Simulation summary

Formula & Space group & Case & Theory & Remark & Static dielectric constant & measured \\
\hline
ordered CsBr0.75Cl0.25 & Im-3m, no. 229 & - & DFT (PBEsol) & - & 9 & - \\
ordered AlP0.5As0.5 & P-4m2, no. 115 & - & r2SCAN meta-GGA & - & 10 & - \\
ordered W0.5Mo0.5S2 & P-6m2, no. 187 & (0001) plane strained biaxially by +3% & PBE+D3(BJ) & doubtful & 13 & - \\
cinnabar-type mercuric oxide & - & -0.75% [1-100] uniaxial strain & PBE+D3(BJ) & doubtful & 12 & unstrained HgO (yellow, Pnma): static permittivity = 9.4 (298 K, at 100 kHz) \\
wurtzite beryllium oxide & P63mc, no. 186 & -0.8% [0001] uniaxial strain & DFT (PBEsol) & - & 7 & unstrained BeO (P63mc): static permittivity = 6.7 (ceramic) \\
hexagonal yttrium oxide & P-3m1, no. 164 & - & DFT (PBE) & - & 22 & Y2O3 (cubic, Ia-3): static permittivity = 15 \\
rutile MgF2 & P42/mnm & -1.5% uniaxial strain along [100] & DFT (PBEsol) & - & 5 & unstrained MgF2 (P42/mnm): static permittivity = 5.5 \\
ordered Ga0.4Al0.6As & R3m, no. 160 & - & DFT (PBEsol) & doubtful & 13 & - \\
Sc2InAlN4 & Pmmm & at 15 GPa & DFT (PBEsol) & doubtful & 48 & - \\
RbMgF3 & Pm-3m & on the lattice of CsMgF3 & DFT-LDA & - & 7 & - \\
elpasolite dipotassium sodium hexafluoroaluminate & - & - & r2SCAN meta-GGA & - & 6 & - \\
lithium bromide & Fm-3m, no. 225 & at the lattice parameters of LiCl & DFT (PBEsol) & - & 8 & unstrained LiBr (NaCl type, Fm-3m): static permittivity = 13.2 (infrared reflectivity oscillator fit) \\
Zn4GeSiO8 & P3m1 & - & DFT (PBEsol) & - & 13 & - \\
w-boron nitride & - & - & DFT (PBEsol) & - & 7 & BN (phase not stated): static permittivity = 4.2 (ceramic, at 60 Hz) \\
orthorhombic lead fluoride & - & - & DFT (PBEsol) & - & 38 & PbF2 (cubic, Fm-3m): static permittivity = 29.3 \\
NaKO & F-43m, no. 216 & - & DFT (PBE) & - & 10 & - \\
MoSSe & P-6m2, no. 187 & (0001) plane strained biaxially by +1% & PBE+D3(BJ) & doubtful & 14 & - \\
K2HgO2 & I4/mmm & +0.5% uniaxial strain along [110] & DFT (PBEsol) & - & 7 & - \\
MgZnO2 & R-3m & - & DFT-LDA & - & 15 & - \\
SrCaNF & R3m, no. 160 & (0001) plane strained biaxially by +1% & DFT (PBEsol) & - & 22 & - \\
ZrO2 & P42/nmc & - & DFT (PBE) & - & 92 & static permittivity = 26 (tetragonal, ceramic, 298 K, at 100 kHz) \\
ferroelectric lithium tantalate & - & - & DFT (PBEsol) & - & 41 & static permittivity = 45 (single crystal) \\
ordered Hf0.5Zr0.5O2 & P-4m2, no. 115 & - & r2SCAN meta-GGA & doubtful: two programs disagree under PBEsol & 75 & Hf0.5Zr0.5O2 (alloy, mixed orthorhombic/tetragonal): static permittivity = 36 (298 K, 10 nm ALD film, oxygen-rich (10 s ozone dose), 1 kHz, zero bias, small-signal capacitance) \\
ScSi2TaO8 & I-4m2, no. 119 & - & DFT (PBEsol) & - & 13 & - \\
zircon-type scandium phosphate & - & - & DFT (PBE) & - & 12 & - \\
ordered Ga0.5Al0.5P & P3m1, no. 156 & - & DFT (PBEsol) & - & 12 & - \\
perovskite barium zirconium sulfide & - & (100) plane strained biaxially by +2% & r2SCAN meta-GGA & doubtful & 33 & unstrained BaZrS3 (distorted perovskite (GdFeO3 type), Pnma): static permittivity = 80 (single crystal, impedance spectroscopy) \\
wurtzite ZnSe & P63mc & +1.5% biaxial strain in the (0001) plane, other dimensions held & DFT (PBEsol) & doubtful & 10 & unstrained ZnSe (zincblende, F-43m): static permittivity = 9.2 \\
AlInSc4N6 & C2/m, no. 12 & - & DFT (PBE) & doubtful & 51 & - \\
B4 zinc oxide & - & - & DFT (PBE) & doubtful & 11 & static permittivity = 9.26 \\
SnGe3O8 & P2 & +2% uniaxial strain along [001], other dimensions held & DFT (PBEsol) & - & 15 & - \\
half-Heusler PtHfGe & F-43m, no. 216 & - & DFT (PBEsol) & doubtful & 20 & - \\